Calculated properties

Q: What does PBE give for Rh3Te2 (Cmcm)?
A: The net moment is 0.00 μB per atom.

Task: estimate the r2SCAN result for La₃Pt₂Si₆ (P4̄m2, tetragonal).
Answer: net moment 0.00 μB per atom

Task: estimate the PBE result for U3TiSb5 (P63/mcm).
Answer: net moment 0.87 μB per atom

Task: estimate the r2SCAN result for BiF₆KNa₂ (Pmn2₁, orthorhombic).
Answer: net moment 0.00 μB per atom

Task: estimate the HSEsol result for BiKS₂ (R3̄m, rhombohedral).
Answer: net moment 0.00 μB per atom

Q: What does r2SCAN give for Heusler Ag₂GdIn?
A: The net moment is 0.00 μB per atom.

Task: estimate the PBE result for CoGeNa₂O₄ (Pc, monoclinic).
Answer: net moment 0.38 μB per atom

Task: estimate the PBE result for CaCdGe (P6₃mc, hexagonal).
Answer: net moment 0.00 μB per atom

Q: What does r2SCAN give for BiCdO2Br (C2/m)?
A: The net moment is 0.00 μB per atom.

Q: What does r²SCAN+D4 give for AsF₉S₂ (P2₁, monoclinic)?
A: The net moment is 0.00 μB per atom.

Task: estimate the r²SCAN+U result for BaNi₂O₄ (P6₃22, hexagonal).
Answer: net moment 0.00 μB per atom

Q: What does r2SCAN give for CaPo (F-43m)?
A: The net moment is 0.00 μB per atom.

Task: estimate the HSE06 result for Ba₂O₅SrZr (Imm2, orthorhombic).
Answer: net moment 0.00 μB per atom

Task: estimate the r2SCAN result for BPd₆Sc₂ (P4/mmm, tetragonal).
Answer: net moment 0.00 μB per atom

Task: estimate the r²SCAN+U result for K3MoF6 (P21/c) (remark: the magnetic order is undecided).
Answer: net moment 0.30 μB per atom

Task: estimate the PBE result for BaSn₃ (P6₃/mmc, hexagonal).
Answer: net moment 0.00 μB per atom

Task: estimate the r2SCAN result for F₅Li₂Mn (C2/c, monoclinic).
Answer: net moment 0.00 μB per atom

Q: What does r²SCAN+rVV10 give for TlPO4 (I-4)?
A: The net moment is 0.00 μB per atom.

Task: estimate the PBE result for N₃Nb₂Re₂ (P6₃/mmc, hexagonal).
Answer: net moment 0.00 μB per atom

Q: What does r2SCAN give for MgNiSi (Cmcm, orthorhombic)?
A: The net moment is 0.00 μB per atom.

Q: What does r²SCAN+U give for LiCuVO4 (Imma)?
A: The net moment is 0.00 μB per atom.
Experimentally, LiCuVO4 (Imma) has a saturation moment per atom of 0.1643 μB (single crystal, in a saturating field, along c, 1.3 K, pulsed-field magnetisation).

Task: estimate the r²SCAN+U result for Cr₂MnO₈ (Pnnm, orthorhombic).
Answer: net moment 0.00 μB per atom

Q: What does r2SCAN give for Cu₆P₅Zr₂ (R3̄m, rhombohedral)?
A: The net moment is 0.00 μB per atom.

Q: What does r2SCAN give for Ni₂OsRe (Pmmn, orthorhombic)?
A: The net moment is 0.00 μB per atom.

Q: What does r²SCAN+rVV10 give for BLi₄N₅ (P4/mmm, tetragonal)?
A: The net moment is 0.00 μB per atom.

Q: What does r²SCAN+U give for Ni3F10 (P-1)?
A: The net moment is 0.15 μB per atom.

Q: What does r2SCAN give for Ir₅Mn₃P (P4/nmm, tetragonal)?
A: The net moment is 0.00 μB per atom.

Task: estimate the r²SCAN+D3 result for F₆OS₂Se (P1, triclinic).
Answer: net moment 0.00 μB per atom

Q: What does HSE06 give for ClO₇Rb₂ (Amm2, orthorhombic)?
A: The net moment is 0.10 μB per atom.

Task: estimate the r2SCAN result for HHoO (F4̄3m, cubic) (remark: 4f moments left out).
Answer: net moment 0.00 μB per atom

Q: What does HSE06+D3 give for Nb4O5I10 (P2)?
A: The net moment is 0.00 μB per atom.

Q: What does r²SCAN+U give for O₄TiV (Pmc2₁, orthorhombic)?
A: The net moment is 0.17 μB per atom.